How well do first-principles methods describe Sr2IrO4 (I41/acd)?

### Volume
| source | value | notes |
|---|---|---|
| lab | 13.89 Å³/atom | diffraction |
| r2SCAN | 13.88 Å³/atom | calculated |
| r2SCAN+rVV10 | 13.73 Å³/atom | calculated |